Simulation summary

DySm2Co2P2 (space group Pbcm) | PBE | volume: 18.6 Å³/atom
ThMoB4 (space group Cmmm) | r²SCAN | volume: 11.4 Å³/atom; vs experiment: volume 11.35 Å³/atom (diffraction)
hexagonal ReB2 | SevenNet-l3i5 (machine-learned potential) | volume: 9.2 Å³/atom; vs experiment: volume 9.08 Å³/atom (diffraction)
TiNiSi2 (space group P4/mmm), uniaxial strain ∥ [001]: +1% | PBEsol | volume: 12.5 Å³/atom
Ge2Si (space group I4/mmm) | optB88-vdW | volume: 20.4 Å³/atom
SnFCl (space group P4/nmm) | PBEsol | volume: 18.9 Å³/atom; vs experiment: SnFCl (Pnma): volume 22.59 Å³/atom (diffraction)
LaGa2 (space group P6/mmm) | PBE | volume: 24.3 Å³/atom; vs experiment: volume 23.79 Å³/atom (diffraction)
Ni (space group Fm-3m), no spin | LDA | volume: 10.0 Å³/atom; vs experiment: Ni (Fm-3m): volume 10.94 Å³/atom (293 K, diffraction)
gamma-Ge3N4 | SevenNet-l3i5+D3(BJ) (machine-learned potential) | volume: 10.1 Å³/atom
Pd8Ge3Si (space group Pmm2) | MACE-MPA-0 (machine-learned potential) | volume: 15.2 Å³/atom
BeSc2P2S (space group P-6m2), at p = 1.5 GPa | PET-MAD-S 1.6+D3(BJ) (machine-learned potential) | volume: 20.5 Å³/atom
CoCu (space group R-3m) | PBEsol | volume: 11.0 Å³/atom
W2SSe3 (space group C2/m), +2% biaxial strain in the (100) plane | GFN1-xTB (tight binding) | volume: 19.0 Å³/atom
Hg6S5Se (space group P3m1) | PBEsol | volume: 25.9 Å³/atom
MgSnO2 (space group Pmm2) | PET-MAD-S 1.6 (machine-learned potential) | volume: 18.0 Å³/atom
o-HfO2 (space group Pca2_1), uniaxial strain ∥ [010]: -1.6% | rev-vdW-DF2 | volume: 10.9 Å³/atom; vs experiment: unstrained HfO2 (P21/c): volume 11.53 Å³/atom (diffraction)
VTaO4 (space group Cmmm), +0.5% biaxial strain in the (100) plane | PBE | volume: 11.4 Å³/atom
Li2MnF4 (space group Cmmm), -1% biaxial strain in the (001) plane | MACE-MPA-0 (machine-learned potential) | volume: 12.1 Å³/atom
ZrTiV2Si4 (space group Pmm2) | r²SCAN | volume: 15.0 Å³/atom
Na5LiS6 (space group Amm2), biaxial ε∥ = -0.75%, (001) plane | r²SCAN | volume: 21.2 Å³/atom
CuSbF2Br2 (space group P4mm) | PBE+D3(BJ) | volume: 19.7 Å³/atom
WO2 (space group P2_1/c) | r²SCAN | volume: 9.9 Å³/atom; vs experiment: volume 11.09 Å³/atom (diffraction)
MgZnTe2 (space group P3m1) | PET-OMat-S+D3(BJ) (machine-learned potential) | volume: 30.5 Å³/atom
cubic GeTe (space group Fm-3m) | r2SCAN+SOC | volume: 26.7 Å³/atom; vs experiment: volume 27.16 Å³/atom (diffraction)
Ga4PAs3 (space group Amm2), +3% biaxial strain in the (001) plane | PBEsol | volume: 22.7 Å³/atom
theta-TaN (space group P-6m2), biaxial ε∥ = -4.5%, (0001) plane | SCAN | volume: 9.9 Å³/atom; vs experiment: unstrained TaN (P-6m2): volume 10.78 Å³/atom (diffraction)
Ga2TeSe (space group P-6m2), at p = 3 GPa | PBE+D3(BJ) | volume: 25.0 Å³/atom
YSc2InN4 (space group Pmm2), biaxial ε∥ = -1%, (001) plane | rSCAN | volume: 12.4 Å³/atom
BaSrTiZrO6 (space group F-43m), biaxial ε∥ = -1.6%, (001) plane | CHGNet 0.3.0 (machine-learned potential) | volume: 13.6 Å³/atom
pyrochlore Lu2Ti2O7 | PBE | volume: 11.6 Å³/atom
CO2 (space group P6_422) | LDA | volume: 7.9 Å³/atom; vs experiment: CO2 (Pa-3): volume 14.82 Å³/atom (150 K, diffraction)
Ga7PAs6 (space group R3m), biaxial ε∥ = -2.4%, (0001) plane | PBE | volume: 22.4 Å³/atom